Computed values

1. orthorhombic Ba₂Ru₃Ga₈ [#65]: r²SCAN enthalpy of formation -0.40 eV per atom
2. tetragonal K₂Zn₁₃Te₁₄ [#137]: r²SCAN+rVV10 enthalpy of formation -0.59 eV per atom
3. CuTi36N24 [Pmmm], no spin: r²SCAN enthalpy of formation -1.60 eV per atom
4. BiCrO3 [Pnma]: r²SCAN+U enthalpy of formation -1.85 eV per atom
5. triclinic Pb₃Ti₂SnO₁₂ [#2]: r²SCAN+rVV10 enthalpy of formation -1.96 eV per atom
6. monoclinic Rb₂HfTe₃ [#15]: r²SCAN+rVV10 enthalpy of formation -1.17 eV per atom
7. hexagonal NaLuPt₆Au₂B₂ [#191]: r²SCAN enthalpy of formation -0.62 eV per atom
8. rhombohedral ordered Mg₀.₅Hg₀.₅Te [#160]: r²SCAN+rVV10 enthalpy of formation -0.58 eV per atom
9. rhombohedral Ca₇AgGe₇(PF₆)F₄₂ [#146]: r²SCAN enthalpy of formation -3.17 eV per atom
10. Ruddlesden-Popper strontium orthotitanate: r²SCANh enthalpy of formation -3.36 eV per atom [experiment: formation enthalpy -3.387 eV/atom (298 K, Kubaschewski's thermochemical tables)]
11. tetragonal Sr₃Nb₂O₇ [#139]: r²SCAN enthalpy of formation -3.07 eV per atom
12. rhombohedral Mg₁₃AlTe₇Se₇ [#146]: HSEsol enthalpy of formation -1.11 eV per atom